DFT results

Calculations on RuNi intermetallic in P4/mmm (+3% strain applied along the [100] axis) with DFT-LDA yield a V/N of 12 Å³/atom.
With PET-OMAD-S (machine-learned potential), we obtain for indium gallium oxide (InGaO3) in R32 a V/N of 11 Å³/atom. Experimentally, InGaO3 (P63/mmc) has a volume of 11.42 Å³/atom (diffraction).
Calculations on W2Mo2SeTe7 in Pm (+1% equibiaxial strain in (001)) with PBE+D3(BJ) yield a V/N of 24 Å³/atom.
Calculations on AuAg intermetallic in R-3m with PET-OMat-S (machine-learned potential) yield a V/N of 18 Å³/atom.
Calculations on yttrium oxide (Y2O3) in R3m with r2SCAN+SOC yield a V/N of 15 Å³/atom. As measured, Y2O3 (Ia-3) has a volume of 14.89 Å³/atom (diffraction).
Calculations on B2NAs in P-6m2 with GFN1-xTB (tight binding) (remark: doubtful: it relaxed to a cell whose proportions differ from the given one's by over 8%) yield a V/N of 12 Å³/atom.
With SevenNet-0 (machine-learned potential), we obtain for tin titanium selenide (SnTi3Se8) in P-4 a V/N of 30 Å³/atom.
Calculations on MnFeNi6 in P4/mmm (at 5 GPa) with DFT (PBEsol) yield a V/N of 10 Å³/atom.
Calculations on gadolinium ruthenium manganese oxide (Gd2RuMnO6) in Fm-3m with DFT-LDA yield a V/N of 11 Å³/atom.
Calculations on cadmium manganese telluride (CdMnTe2) in P-3m1 with PET-OMat-S (machine-learned potential) yield a V/N of 27 Å³/atom.
With DFT (PBE), we obtain for Ba2Sn2N3F3 in Cm a V/N of 17 Å³/atom.
With DFT (PBE), we obtain for calcium strontium titanium oxide (CaSrTi2O6) in P4/mmm (at a pressure of 6 GPa) a V/N of 12 Å³/atom.
With GFN1-xTB (tight binding), we obtain for Mo3ReS8 in Imm2 (remark: doubtful: it relaxed to a cell whose proportions differ from the given one's by over 8%) a V/N of 18 Å³/atom.
Calculations on Pb3HgTaP4 in P-43m (at 8 GPa) with PET-OMat-S (machine-learned potential) yield a V/N of 26 Å³/atom.
Calculations on FePtNi3 in I4mm with DFT (PBE) yield a V/N of 12 Å³/atom.
Calculations on tetragonal LaOBiS2 with PBE+D3(BJ)-ATM yield a V/N of 23 Å³/atom.
Calculations on RhCoAl2 intermetallic in Fm-3m with DFT (PBEsol) yield a V/N of 12 Å³/atom.
With PET-MAD-S 1.6 (machine-learned potential), we obtain for Pb3HfF10 in Pmmm a V/N of 14 Å³/atom.
With DFT (PBE), we obtain for ZnGeN2 in P21/c a V/N of 12 Å³/atom. Measurements on ZnGeN2 (Pna21) find a volume of 11.40 Å³/atom (diffraction).
Calculations on NbMo3S8 in Pmm2 (-2.4% biaxial strain in the (010) plane) with PBE+D3(BJ) yield a V/N of 17 Å³/atom.
Calculations on Cs2SiCl2F4 in I4/mmm (-1% equibiaxial strain in (110)) with PET-MAD-S 1.6 (machine-learned potential) yield a V/N of 22 Å³/atom.
Calculations on Cs2Au2Br5Cl in Fmm2 with PET-MAD-S 1.6 (machine-learned potential) yield a V/N of 34 Å³/atom.
With DFT (PBE), we obtain for GaB2As2Sb in P3m1 a V/N of 19 Å³/atom.
Calculations on hafnium cobalt boride (HfCo3B2) in P6/mmm with r2SCAN meta-GGA yield a V/N of 10 Å³/atom. Experiment gives it a volume of 10.27 Å³/atom (diffraction).
Calculations on Y4P2S3 in P-6m2 with DFT-LDA yield a V/N of 23 Å³/atom.
Calculations on TiTaCo6 intermetallic in P4/mmm (-1% strain applied along the [100] axis) with EAM (force field) yield a V/N of 12 Å³/atom.
With optB88-vdW, we obtain for wurtzite cadmium sulfide in P63mc a V/N of 26 Å³/atom. Experimentally, it has a volume of 25.12 Å³/atom (diffraction).
With CHGNet 0.3.0+D3(BJ) (machine-learned potential), we obtain for WMoS2Se2 in P-6m2 a V/N of 19 Å³/atom.
Calculations on NaCl-type lithium hydride with AM05 yield a V/N of 8 Å³/atom. In experiments on LiH (Fm-3m), the volume is 8.16 Å³/atom (diffraction).
With r2SCAN+D4, we obtain for rock-salt lithium fluoride a V/N of 8 Å³/atom. As measured, it has a volume of 8.17 Å³/atom (diffraction).
With DFT (PBE), we obtain for lithium nickel carbide (Li3NiC4) in Immm a V/N of 10 Å³/atom.
Calculations on HfWO5 in I4mm with revPBE yield a V/N of 20 Å³/atom.